First-principles data

## monoclinic KO3Cl, Se incorporated on the Cl sublattice (Se_Cl), sublattice concentration 1/8
DFT-PBEsol results
computed widest band gap in the vicinity of the Fermi level: 4.469 eV
computed occupied-unoccupied gap: 0.733 eV
observed: undoped KO3Cl (P21/m): band gap 8.0 eV (reflection and photoemission yield spectra)

## ordered InSe0.5S0.5 in P-6m2, ε_biaxial = +0.8%, strain plane (0001)
PBE+D3(BJ) results
computed widest band gap in the vicinity of the Fermi level: 0.389 eV
computed occupied-unoccupied gap: 0.389 eV

## Ga3NO3 in R-3m, neutral N vacancy (V_N), 28-atom simulation cell
RPBE results
computed widest band gap in the vicinity of the Fermi level: 0.914 eV
computed occupied-unoccupied gap: 0.000 eV

## ordered Ge0.25Si0.75 in Pmn21, ε_biaxial = +1.5%, strain plane (001)
vdW-DF-C09 results
computed widest band gap in the vicinity of the Fermi level: 0.287 eV
computed occupied-unoccupied gap: 0.287 eV